DFT results

TaHf2Ca3N6(100) surface (C2/m), 6.9 Å slab by HSE06 hybrid DFT → D(E) averaged from about 0.2 eV below to about 0.2 eV above EF 0.198 states/eV per atom
AlInAuAgTe4 (C2) by r2SCAN meta-GGA → atomic volume 32 Å^3/atom
Ba2CaCu2ZnO6 (P4/mmm) by WC → D(E) averaged from about 0.4 eV below to about 0.4 eV above EF 0.138 states/eV per atom
SnSb3(10-11) surface (R-3m), 12.3 Å slab by r2SCAN meta-GGA → mean nearest-neighbor separation 2.890 Å, film thickness (nucleus to nucleus) 9.743 Å, min. internuclear distance 2.858 Å
GdAlO3 perovskite (Pnma), Zn substituting for Al, 1 in 8 by PET-OMat-S+D3(BJ) (machine-learned potential) → substitution energy 5.3 eV
ZrGeO4 (P4/nbm) by rigid-ion Morse (force field) → bulk modulus K 262 GPa; vs lab value: ZrGeO4 (I41/a): bulk modulus 238 GPa (high-pressure angle-dispersive powder X-ray diffraction)
Bi2Sc4O (I4/mmm) by MACE-MPA-0 (machine-learned potential) → atomic volume 21 Å^3/atom
SnInCu2 (Pmc2_1) by DFT (PBEsol) → atomic volume 17 Å^3/atom